Simulation summary

At the r2SCAN level, 3R beta-CCuNS in R3m, No. 160 (remark: without LO-TO splitting) shows a highest zone-center phonon frequency of 2200 cm⁻¹. Experimentally, it has a highest zone-centre phonon of 2173 cm⁻¹ (3-layer polytype, powder, Raman). According to HISS, CoN in F-43m (at 9 GPa) (remark: without LO-TO splitting) has a highest zone-center phonon frequency of 724 cm⁻¹. According to PET-OMat-S (machine-learned potential), rhombohedral Ge4Ni2Pd in R-3m, No. 166 (remark: without LO-TO splitting) has a highest zone-center phonon frequency of 251 cm⁻¹. According to PBEsol, hexagonal IrLa in P6_3/mmc, No. 194 (remark: without LO-TO splitting) has a highest zone-center phonon frequency of 154 cm⁻¹. At the PBEsol level, tetragonal Ga2N4SiZn in I-42m, No. 121 (same cell size and shape as ZnGa2GeN4) (remark: without LO-TO splitting) shows a highest zone-center phonon frequency of 747 cm⁻¹. According to PBEsol, rhombohedral B2BaLuO6 in R-3, No. 148 (remark: without LO-TO splitting) has a highest zone-center phonon frequency of 1236 cm⁻¹. At the SevenNet-l3i5 (machine-learned potential) level, cubic CoFeGeV in F-43m, No. 216 (same cell size and shape as VFeCoSi) (remark: without LO-TO splitting) shows a highest zone-center phonon frequency of 228 cm⁻¹. At the PBEsol level, zinc-blende boron arsenide (ε_[110] = +1.6%, uniaxial) (remark: without LO-TO splitting) shows a highest zone-center phonon frequency of 690 cm⁻¹. Experimentally, unstrained BAs (zinc blende, F-43m) has a highest zone-centre phonon of 698 cm⁻¹ (single crystal, 294 K, Raman spectroscopy). At the r2SCAN level, tetragonal V4W in I4/m, No. 87 (remark: without LO-TO splitting) shows a highest zone-center phonon frequency of 264 cm⁻¹. At the SOGGA11 level, rhombohedral NaNbS3 in R-3, No. 148 (remark: without LO-TO splitting) shows a highest zone-center phonon frequency of 386 cm⁻¹. According to PBEsol, Zn4S3Te in R3m (remark: without LO-TO splitting) has a highest zone-center phonon frequency of 333 cm⁻¹. According to vdW-DF2, Ag2InGaTe4 in I-42m (remark: without LO-TO splitting) has a highest zone-center phonon frequency of 174 cm⁻¹.